DFT results

ZrSe3 (zirconium triselenide) (P2_1/m, #11), Pt_Zr, 25% Pt doping
functional: r2SCAN+rVV10
length of lattice vector a: 5.496 angstrom
b: 3.752 angstrom
c-axis lattice parameter: 9.569 angstrom
avg. dopant–NN distance (8 neighbors): 2.838 angstrom
relative change in mean atomic volume: 1.590 %

Ta3W3SiGe2 (P-6, #174)
functional: r2SCAN-L
formation energy from the elements: -0.2 eV per atom

rock-salt tin selenide, N_Se, substitution level 1/16
functional: WC
remark: doubtful
energy of substitution: 2.3 eV

KCrC4H4O10 (C2/m, #12)
functional: HSE06
length of lattice vector a: 6.773 angstrom
b: 7.165 angstrom
c-axis lattice parameter: 10.08 angstrom

9R-barium ruthenate (R-3m, #166), Zn_Ru (site 2 of 2), substitution level 1/6
functional: HSE06
energy of substitution: 0.5 eV

rock-salt GaN (Fm-3m), (110) surface, 13.4 Å film
functional: r2SCAN
ionization energy: 4.9 eV
lab value: GaN (P63mc): ionisation energy = 7.5 eV (p-type; sum of electron affinity and band gap)

YScInN3 (Pmmn, #59)
functional: HSE06
calculated band-gap energy: 2.3 eV

MgZr3N (Pmmm, #47), B_i[0], supercell of 30 atoms
functional: r2SCAN+SOC
density of states N(E) averaged over approximately E_F ± 0.4 eV: 0.510 states/eV per atom

Sc3In2AlN6 (Pm, #6), V_N[0] (site 2 of 6), supercell size: 48 atoms, reference: pure elements
functional: PBEsol
remark: doubtful: it relaxed to a cell whose proportions differ from the given one's by over 8%
defect formation enthalpy ΔH_f: 2.8 eV

BaAg5Ga2 (Immm), (010) surface, 3.8 Å film
functional: r2SCAN
surface energy per unit area: 0.8 J m⁻²

Hf6CuTe2 (P-62m, #189)
functional: LDA
density of states N(E) averaged over approximately E_F ± 0.4 eV: 0.608 states/eV per atom

MnFe5Al6 (Cmmm), (010) surface, 6.1 Å film
functional: HSEsol
density of states N(E) averaged over approximately E_F ± 0.2 eV: 0.232 states/eV per atom
spin polarisation near the Fermi level: 17.62 %
highest spin magnetic moment among all atomic sites: 3.639 Bohr magnetons

Li2SnS3 (Cmc2_1, #36)
functional: PBEsol
volume per atom: 22 Å^3/atom
lab value: Li2SnS3 (C2/c): volume = 18.06 Å³/atom (296 K, diffraction)

Ag8AlGa3 (Cm, #8)
functional: PET-MAD-S 1.6 (machine-learned potential)
G_Hill: 13.91 GPa
VRH Young's modulus: 39.36 GPa
maximum phonon frequency at Γ (simulation cell): 209.1 cm-1
mixing energy relative to Ag2Al and Ag2Ga in the Cmmm structure: 2.769 meV per atom
ν_VRH: 0.414
longitudinal acoustic velocity (polycrystalline average): 3.251 km s⁻¹

ZrSn3S6Te2 (Cm, #8), Br_S (site 2 of 4), substitution level 1/12
functional: PBEsol
density of states N(E) averaged over approximately E_F ± 0.4 eV: 0.235 states/eV per atom

ZrPd2In, slab cut parallel to the (110) plane, thickness of about 7 Å, with substitution of the outermost In by Pb
functional: r2SCAN
electron work function: 4.0 eV